First-principles data

## TiGe2O6 [C222], keeping the TiSi2O6 lattice
DFT-PBE results
remark: doubtful; without LO-TO splitting
highest Γ-point phonon frequency: 1069 cm⁻¹

## BN (boron nitride) [Fmm2], -3% [010] uniaxial strain
rev-vdW-DF2 results
theoretical smallest direct gap: 4.474 eV
experiment: BN (hexagonal layered, P63/mmc): smallest direct gap = 6.36 eV (film, 300 K, photocurrent excitation spectroscopy)